Calculated properties

WMoAl2 (Pm) by PBEsol+DMFT -> maximum long-time d-shell magnetic moment in the paramagnetic phase 0.085 μ_B, instantaneous d-shell moment (maximum over sites) 1.729 μ_B, mass enhancement m*/m 1.053
MgSO4 (No. 82), uniaxially strained by -0.5% along [001] by DFT-PBEsol -> volume 17 A^3/atom; vs experiment: unstrained MgSO4 (Pnma): volume 11.35 Å³/atom (293 K, diffraction)
Zr2VFe3 (R-3m), at 16 GPa by DFT-PBEsol -> lowest optical phonon frequency at Γ (imaginary shown as negative) 160.9 cm^-1
Cu4SrSb2 (No. 166) by DFT-r2SCAN (remark: without LO-TO splitting) -> top zone-centre optical mode 187 cm^-1
PdNi2AgSn2 (Cmmm), +2.4% biaxial strain in the (100) plane by HSE12s -> volume 18 A^3/atom
CsLiOsO4 (I-4) by MACE-MPA-0 (machine-learned potential) -> elastic stiffness constant C44 6.04 GPa, Poisson's ratio (Hill) 0.333, polycrystalline longitudinal elastic wave velocity v_l 2.841 km s⁻¹, shear sound speed (polycrystalline) 1.421 km s⁻¹, Θ_D (elastic) 171.0 K
ZrSrP2O8 (No. 164) by MS-PBEl -> electron band mass 0.87 m₀
foordite Nb2SnO6, uniaxially strained by -3.6% along [100] by DFT-r2SCAN -> lowest optical phonon frequency at Γ (imaginary shown as negative) 60.82 cm^-1, orientationally averaged electronic relative permittivity ε_r,∞ 6.270, orientationally averaged refractive index in the long-wavelength limit 2.504